Simulation summary

Task: estimate the HSE06 result for Cu2CdGeTe4 [I-42m].
Answer: theoretical min. direct gap 0.75 eV, theoretical Eg (with SOC) 0.51 eV, ρ_calc 5.91 g/cm^3 and energy relative to competing phases -5 meV/atom
When it is measured, the density is 6.12 g/cm³ (stannite, 300 K, X-ray).

Task: estimate the HSE06+D3 result for Sn2Sb2Te4S [P-3m1].
Answer: theoretical min. direct gap 0.16 eV, ρ_calc 6.54 g/cm^3 and energy relative to competing phases 29 meV/atom

Task: estimate the HSE06 result for Li2MgBr4 [Cmmm].
Answer: theoretical min. direct gap 5.84 eV and theoretical Eg (with SOC) 5.66 eV

Q: What does HSE06 give for Y2CSe [R-3m]?
A: The theoretical min. direct gap is 0.77 eV and the theoretical Eg (with SOC) is 0.22 eV.

Q: What does HSE06 give for Mg2PtO4 [Imma]?
A: The theoretical min. direct gap is 2.91 eV and the theoretical Eg (with SOC) is 2.98 eV.

Q: What does HSE06 give for Bi2WO6 [C2/m]?
A: The theoretical min. direct gap is 3.33 eV.

Task: estimate the HSE06 result for Al2Si2O7 [C2/c].
Answer: theoretical min. direct gap 7.25 eV

Task: estimate the r2SCAN+U result for ZnNiGeO4 [P4122].
Answer: theoretical min. direct gap 2.64 eV

Task: estimate the r²SCAN result for BaMg2Cl6 [P-31m].
Answer: theoretical min. direct gap 6.31 eV

Q: What does HSE06 give for TlAgCd2Se4 [Cm]?
A: The theoretical min. direct gap is 0.08 eV.

Task: estimate the HSE06 result for Cd2SeS [I-42d].
Answer: theoretical min. direct gap 1.79 eV

Task: estimate the HSE06 result for InSbTe [Pnma].
Answer: theoretical min. direct gap 1.02 eV

Q: What does HSE06 give for AgBi3S5 [C2/m]?
A: The theoretical min. direct gap is 1.12 eV.
In experiments on it, the band gap is 0.6 eV (polycrystal, 295 K, diffuse reflectance absorption edge).

Q: What does r2SCANh give for Bi2(SeO3)2(SeO4) [C2/c]?
A: The theoretical min. direct gap is 5.04 eV, the theoretical Eg (with SOC) is 4.47 eV, the ρ_calc is 6.02 g/cm^3 and the energy relative to competing phases is -22 meV/atom.

Task: estimate the HSE06 result for Ba3OsN3 [P63/m].
Answer: theoretical min. direct gap 0.54 eV

Q: What does HSE06 give for Ga2AlN3 [Imm2]?
A: The theoretical min. direct gap is 3.77 eV, the ρ_calc is 5.23 g/cm^3 and the energy relative to competing phases is 15 meV/atom.
Experimentally, Ga2AlN3 (alloy, P63mc) has a band gap of 4.09 eV (film, photoluminescence peak).

Task: estimate the HSE06 result for KGd2CuSe4 [Cmcm].
Answer: theoretical min. direct gap 1.90 eV

Q: What does HSE06 give for Ba3Sc2O6 [I4/mmm]?
A: The theoretical min. direct gap is 3.42 eV and the theoretical Eg (with SOC) is 3.42 eV.

Task: estimate the HSE06 result for Sr2ZnMoO6 [I4/m].
Answer: theoretical min. direct gap 3.79 eV

Task: estimate the HSE06 result for ZnHf2O5 [Cmcm].
Answer: theoretical min. direct gap 5.71 eV, theoretical Eg (with SOC) 5.69 eV, ρ_calc 7.77 g/cm^3 and energy relative to competing phases 66 meV/atom

Task: estimate the HSE06 result for Cu2ZnSnS4 [Pmn21].
Answer: theoretical min. direct gap 1.22 eV

Task: estimate the HSE06 result for Al2SiSe [I-42d].
Answer: theoretical min. direct gap 1.98 eV

Q: What does HSE06 give for Rb2SnI6 [Fm-3m]?
A: The theoretical min. direct gap is 0.85 eV.

Task: estimate the HSEsol result for Sr3Ga2O6 [I4/mmm].
Answer: theoretical min. direct gap 3.66 eV, theoretical Eg (with SOC) 2.92 eV, ρ_calc 5.70 g/cm^3 and energy relative to competing phases 13 meV/atom